DFT results

Cr3ReSi4 in R3 by LAK (remark: doubtful) -> largest spin moment on one atom 1.851 μB
Mn16HgAl12 in I-43m by DFT-PBE -> largest spin moment on one atom 3.070 μB
Pb2FeGe2O7 in P-421m by PBE+U -> largest spin moment on one atom 3.710 μB
CrMn2Si6 in C222 by DFT-PBE -> largest spin moment on one atom 1.210 μB
AgFeBO3 in P-1 by DFT-r2SCAN -> largest spin moment on one atom 3.630 μB
NiPS3 in C2/m, +3% biaxial strain parallel to (001) by vdW-DF-cx -> largest spin moment on one atom 1.040 μB; vs expt.: unstrained NiPS3 (monoclinic layered honeycomb, C2/m): ordered moment 1.05 μB (for Ni, quoted from earlier experiment)
InCrO3 in R3c, +2% biaxial strain parallel to (11-20) by WC -> largest spin moment on one atom 2.419 μB; vs expt.: InCrO3 (Pnma): ordered moment 2.5 μB (for Cr, at 1.5 K, by neutron diffraction, on a polycrystal)
Pb2FeNbO6 in Pmm2, ferromagnetic by B3LYP (remark: doubtful: the run may have ended in a false, metastable or unconverged electronic or spin state) -> largest spin moment on one atom 3.821 μB; vs expt.: PbFe0.5Nb0.5O3 (alloy, rhombohedral perovskite, R3): ordered moment 0.8 μB (polycrystal, for Fe, 77 K, neutron diffraction)